| Compound | Space group | Case | Functional | Remark | Result | experiment |
|---|---|---|---|---|---|---|
| CoNi | P-6m2, hexagonal | - | TPSS | - | D(E) averaged from about 0.4 eV below to about 0.4 eV above EF 1.091 states/eV per atom; spin polarization near the Fermi level -71.03 %; maximum atom-resolved spin moment 1.692 μB | CoNi (alloy, Fm-3m): ordered moment = 1.8 μB (for Co, neutron diffuse scattering) |
| BaPd2Ge | P63/mmc | neutral Ge vacancy, 32-atom cell | DFT (PBEsol) | - | D(E) averaged from about 0.4 eV below to about 0.4 eV above EF 0.555 states/eV per atom | - |
| Ti3TeSe2 | C2/m | - | DFT-LDA | - | D(E) averaged from about 0.4 eV below to about 0.4 eV above EF 0.751 states/eV per atom | - |
| A15 Nb3Pt | Pm-3n | Si substituting for Pt, 1 in 8 | hybrid DFT (HSE06) | - | D(E) averaged from about 0.4 eV below to about 0.4 eV above EF 0.674 states/eV per atom | - |
| Sc4IrBi2 | I4/mcm, tetragonal | - | DFT (r2SCAN) | - | D(E) averaged from about 0.4 eV below to about 0.4 eV above EF 0.652 states/eV per atom | - |
| TiNb4WC4 | P-1, triclinic | - | DFT (r2SCAN) | - | D(E) averaged from about 0.4 eV below to about 0.4 eV above EF 0.390 states/eV per atom | - |
| In5N2PAs2 | Imm2, orthorhombic | neutral indium vacancy (VIn) (next to 2 As and 2 P), simulation box of 30 atoms | DFT (r2SCAN) | - | D(E) averaged from about 0.4 eV below to about 0.4 eV above EF 0.276 states/eV per atom | - |
| HfMoSb | I4/mmm, tetragonal | - | hybrid DFT (HSE06) | - | D(E) averaged from about 0.4 eV below to about 0.4 eV above EF 0.186 states/eV per atom | - |
| BaPd2Sb2 | P4/nmm | Bi substituting for Sb (4-fold site), 1 in 12 | hybrid DFT (HSE06) | - | D(E) averaged from about 0.4 eV below to about 0.4 eV above EF 0.429 states/eV per atom | - |
| ZnGa4Al5 | P-1, triclinic | silicon replacing gallium (SiGa) (site 2 of 2), 1 in every 20 substituted | DFT-LDA | - | D(E) averaged from about 0.4 eV below to about 0.4 eV above EF 0.364 states/eV per atom | - |
| Mg7InCu2Ga2 | P1, triclinic | intermediate pair | hybrid DFT (HSE06) | - | D(E) averaged from about 0.4 eV below to about 0.4 eV above EF 0.306 states/eV per atom | - |
| Sn4S7Te | Pm | In substituting for Sn (site 2 of 4), 12.5% In | rVV10 | doubtful: the average over energy may be far from the value at the Fermi level itself, and can even change the other way | D(E) averaged from about 0.4 eV below to about 0.4 eV above EF 0.394 states/eV per atom | - |
| FeIr2 | P-3m1, trigonal | ruthenium replacing iron (RuFe), 1 in every 9 substituted | DFT (PBEsol) | - | D(E) averaged from about 0.4 eV below to about 0.4 eV above EF 1.064 states/eV per atom; spin polarization near the Fermi level -0.06 %; net μ_spin per cell 17.09 μB; maximum atom-resolved spin moment 2.390 μB | - |
| Nb5V2CN6 | P3m1, trigonal | - | mBEEF | - | D(E) averaged from about 0.4 eV below to about 0.4 eV above EF 0.301 states/eV per atom | - |
| Ta2Co | I4/mcm, tetragonal | lead replacing tantalum (PbTa), 6.25% Pb doping | DFT (PBEsol) | - | D(E) averaged from about 0.4 eV below to about 0.4 eV above EF 0.940 states/eV per atom | - |
| TaNbNi8Al2 | P-4m2, tetragonal | - | DFT-LDA | - | D(E) averaged from about 0.4 eV below to about 0.4 eV above EF 0.869 states/eV per atom | - |
| GdSnO | P4/nmm | Cl substituting for O, 1 in 8 | DFT (r2SCAN) | - | D(E) averaged from about 0.4 eV below to about 0.4 eV above EF 0.228 states/eV per atom; spin polarization near the Fermi level 4.18 %; maximum atom-resolved spin moment 6.922 μB | - |
| TiF | - | Cl substituting for F in a sheet, 1 in 18 | DFT-LDA | - | D(E) averaged from about 0.4 eV below to about 0.4 eV above EF 0.373 states/eV per atom | - |
| L12 TiAl3 | Pm-3m, cubic | tungsten replacing titanium (WTi), 6.25% W doping | DFT-LDA | - | D(E) averaged from about 0.4 eV below to about 0.4 eV above EF 0.566 states/eV per atom | - |
| PtNiGe2 | P2_1/m, monoclinic | - | DFT (PBEsol) | - | D(E) averaged from about 0.4 eV below to about 0.4 eV above EF 0.343 states/eV per atom | - |
| Ti2CoCuAl4 | R-3m, rhombohedral | neutral copper antisite on the titanium site (CuTi), simulation box of 32 atoms | hybrid DFT (HSE06) | - | D(E) averaged from about 0.4 eV below to about 0.4 eV above EF 0.371 states/eV per atom | - |
| VMo3Ge5Si3 | Pm | neutral Si vacancy (next to 2 Ge, 2 Mo and 2 V), 24-atom cell | hybrid DFT (HSE06) | - | D(E) averaged from about 0.4 eV below to about 0.4 eV above EF 0.333 states/eV per atom | - |
| Ti5Te4 | I4/m, tetragonal | neutral titanium vacancy (VTi) (12-fold site), simulation box of 27 atoms | DFT (PBEsol) | - | D(E) averaged from about 0.4 eV below to about 0.4 eV above EF 0.824 states/eV per atom | - |
| MgV2O4 | I4_1/amd, tetragonal | gold replacing magnesium (Au(Mg)), 1 in every 4 substituted | hybrid DFT (HSE06) | not the ground state | D(E) averaged from about 0.4 eV below to about 0.4 eV above EF 0.077 states/eV per atom; spin polarization near the Fermi level 99.97 %; net μ_spin per cell 15 μB; maximum atom-resolved spin moment 1.662 μB | - |
| MgMn2Te4 | I41/amd | neutral Mn vacancy, 28-atom cell | hybrid DFT (HSE06) | - | D(E) averaged from about 0.4 eV below to about 0.4 eV above EF 0.352 states/eV per atom; spin polarization near the Fermi level 90.25 %; net μ_spin per cell 25 μB; maximum atom-resolved spin moment 4.483 μB | - |
| In3NSb2 | I-4m2, tetragonal | cadmium replacing indium (CdIn) (next to 4 Sb), 1 in every 15 substituted | hybrid DFT (HSE06) | - | D(E) averaged from about 0.4 eV below to about 0.4 eV above EF 0.200 states/eV per atom | - |
| LaRh4Ge2 | P42/mnm | neutral Rh vacancy, 28-atom cell | DFT (PBEsol) | - | D(E) averaged from about 0.4 eV below to about 0.4 eV above EF 0.725 states/eV per atom | - |
| WRh3 | P6_3/mmc, hexagonal | iridium replacing rhodium (IrRh), 1 in every 18 substituted | DFT (r2SCAN) | doubtful: the average over energy may be far from the value at the Fermi level itself, and can even change the other way | D(E) averaged from about 0.4 eV below to about 0.4 eV above EF 0.679 states/eV per atom | - |
| In4Al2N3P3 | Cm | neutral In vacancy (next to 3 N and 1 P), 36-atom cell | hybrid DFT (HSE06) | - | D(E) averaged from about 0.4 eV below to about 0.4 eV above EF 0.187 states/eV per atom | - |
| Ca2YAu3 | Cmmm, orthorhombic | neutral yttrium antisite on the calcium site (YCa), simulation box of 24 atoms | DFT (r2SCAN) | - | D(E) averaged from about 0.4 eV below to about 0.4 eV above EF 0.569 states/eV per atom | - |
| BaAl2Ge2 | I4/mmm | Ga substituting for Ge, 1 in 10 | SOGGA | - | D(E) averaged from about 0.4 eV below to about 0.4 eV above EF 0.298 states/eV per atom | - |
| SrIr2SnSb | P4/nmm, tetragonal | - | rSCAN | - | D(E) averaged from about 0.4 eV below to about 0.4 eV above EF 0.555 states/eV per atom | - |